{"formula": "Sc₂Cu₂Sn", "sg": "P4/mbm", "xc": "PET-MAD-S 1.6 (machine-learned potential)", "volume [Å³ per atom]": 17.9}
{"formula": "layered perovskite Sr₂RuO₄", "case": "pressure: 5 GPa", "observed": "Sr2RuO4 (I4/mmm) at ambient pressure: volume 13.55 Å³/atom (100 K, diffraction)", "xc": "AM05", "volume [Å³ per atom]": 13.1}